DFT results

* dysprosium tantalate (DyTaO4) (#13): r2SCAN meta-GGA volume 12 Å³ per atom; vs measured: volume 12.36 Å³/atom (diffraction)